{"formula": "ScZrRuIr", "sg": "F-43m", "xc": "revTPSS", "volume per atom [A^3/atom]": 16.7}
{"formula": "PdAuAgIn", "sg": "Pmmm", "xc": "MS-B86bl", "density of states within about 0.2 eV of the Fermi energy [states/eV per atom]": 0.410, "mean Fermi speed [10⁵ m/s]": 7.500}
{"formula": "KCaP", "sg": "P4/nmm", "xc": "PBEsol", "remark": "without LO-TO splitting", "highest-frequency Γ mode without LO–TO splitting [cm^-1]": 256}
{"formula": "YHfNi", "sg": "P4/nmm", "xc": "PBEsol", "lowest zone-center optical phonon frequency (negative if imaginary) [cm^-1]": 79.99}
{"formula": "fergusonite YTaO4", "sg": "C2/c", "case": "at 3 GPa", "experimental value": "YTaO4 (P2/c) at ambient pressure: volume = 12.22 Å³/atom (diffraction)", "xc": "r²SCAN+SOC", "volume per atom [A^3/atom]": 12.0}
{"formula": "HgZnSe2", "sg": "Pmc21", "xc": "r²SCAN+SOC", "hole effective mass (harmonic mean over directions) [m_0]": 0.109}
{"formula": "SbSAt", "sg": "P2_1/m", "xc": "HLE16", "calculated energy gap [eV]": 1.68}
{"formula": "Fe2CoIr6", "sg": "P-31m", "case": "(0001) in-plane biaxial strain of +4.5%, no out-of-plane cell relaxation", "xc": "PET-OMat-S (machine-learned potential)", "total energy per atom referenced to zero strain [meV atom⁻¹]": 104.1, "mean biaxial stress (tension positive) [GPa]": 24.85}